Simulation summary

Calculations on AlBN2 (space group P-4m2) (under +1.5% shear between [001] and [100]) with r2SCAN meta-GGA yield a calculated band gap of 3.2 eV. Calculations on zinc-blende cadmium(II) telluride with bond-order (force field) yield an atomic volume of 34 Å³ per atom. Experiment gives CdTe (F-43m) a volume of 34.01 Å³/atom (diffraction). Calculations on marcasite-type RuAs2 (space group Pnnm) (+2% biaxial strain in the (001) plane, other dimensions held) with PET-MAD-S 1.6 (machine-learned potential) yield a lowest ω_opt(Γ) (< 0 if imaginary) of 126.9 cm^-1. With DFT-LDA, we obtain for VNbCN (space group R3m) an atomic volume of 10 Å³ per atom. Calculations on Ge5C3 (space group P-43m) with DFT-LDA yield a calculated band gap of 0.0 eV. Calculations on ordered In0.5Al0.5Sb (space group R3m) with DFT (PBEsol) yield a VRH shear modulus G of 24.43 GPa, a Hill Young's modulus EH of 62.65 GPa, a single-crystal elastic constant C11 of 84.84 GPa, a single-crystal elastic constant C12 of 31.68 GPa and a single-crystal elastic constant C13 of 26.97 GPa. Calculations on rutile germanium(IV) oxide (space group P42/mnm) (+4.5% biaxial (100) strain at constant perpendicular cell length) with DFT (PBEsol) yield a calculated lowest direct bandgap of 0.458 eV. In the lab, unstrained GeO2 (rutile, P42/mnm) shows a band gap of 4.68 eV (10 K, optical absorption). With DFT (PBEsol), we obtain for fluorite-type PtSn2 (space group Fm-3m) (+3% uniaxial strain along [111]) a DOS near EF (about ±0.2 eV) of 0.356 states/eV per atom, a ⟨vF⟩ of 8.528 10⁵ m/s, a Drude plasma energy ħω_p averaged over directions of 5.872 eV, a basal-plane Drude plasma energy ħω_p of 5.838 eV, an intraband plasma energy for polarisation parallel to the c axis of 5.941 eV and a directionally averaged resistivity–mean free path product of 13.64 10⁻¹⁶ Ω m². Calculations on B1 caesium fluoride with DFT (PBEsol) yield an atomic volume of 26 Å³ per atom. In the lab, it shows a volume of 27.11 Å³/atom (diffraction). With PET-OMAD-S (machine-learned potential), we obtain for HfSnSe4 (space group I-4) a lowest ω_opt(Γ) (< 0 if imaginary) of 45.63 cm^-1. With PET-OMat-S (machine-learned potential), we obtain for HfTaNb2N4 (space group P4mm) (remark: without LO-TO splitting) a highest phonon wavenumber at q = 0 (without LO–TO splitting) of 578 cm^-1. Calculations on cubic boron monoarsenide ((001) in-plane biaxial strain of -3%) with DFT (PBEsol) yield a lowest ω_opt(Γ) (< 0 if imaginary) of 721.3 cm^-1, an average lattice thermal conductivity at 300 K of 1200 W m-1 K-1, a lattice thermal conductivity κ⊥ (normal to c) at 300 K of 1181 W m-1 K-1, a c-axis component of the lattice thermal conductivity tensor at 300 K of 1238 W m-1 K-1 and a direction-averaged lattice contribution to the thermal conductivity at 300 K with every element isotopically pure of 1361 W m-1 K-1. Measurements on unstrained BAs (zincblende, F-43m) find a thermal conductivity of 1300 W/(m K) (single crystal, 298 K, nearly defect-free), a thermal conductivity of 11.4 W/(cm K) and a thermal conductivity of 1160 W/(m K) (single crystal, 298 K, natural boron, highest of many spots, time-domain thermoreflectance). Calculations on V3Co (space group Pm-3n) with BLYP yield an atomic volume of 13 Å³ per atom. Calculations on NbWSi4 (space group P4/mmm) with PET-OMAD-S (machine-learned potential) yield a lowest ω_opt(Γ) (< 0 if imaginary) of 141.8 cm^-1. With r2SCAN meta-GGA, we obtain for NbAlC (space group P4/nmm) an atomic volume of 13 Å³ per atom. Calculations on zinc-blende gallium monophosphide with DFT (PBEsol) yield a unit-cell parameter a of 5.438 Å, a ρ_calc of 4.159 g cm⁻³, a mean distance to the closest neighbouring atom of 2.355 Å, a d_min(P–first shell) of 2.355 Å and a longest P–X distance (X = first-shell neighbor) of 2.355 Å. Experimentally, it has a = 5.44 Å (zincblende, 298 K) and a density of 4130 kg/m³ (cubic -43m).